DFT results

With MACE-MPA-0 (machine-learned potential), we obtain for cesium tin oxide (Cs4SnO4) in C2/c a volume of 27 Å3/atom. Measurements on Cs4SnO4 (P21/c) find a volume of 25.88 Å³/atom (diffraction). With PET-OMAD-S (machine-learned potential), we obtain for In5Sb4Bi in I-4m2 a volume of 35 Å3/atom. Calculations on Sn2Si3C2Ge3 in R3m with PBE yield a volume of 20 Å3/atom. Calculations on lithium cobalt oxide (Li4CoO3) in Cc with PBE+U yield a volume of 10 Å3/atom.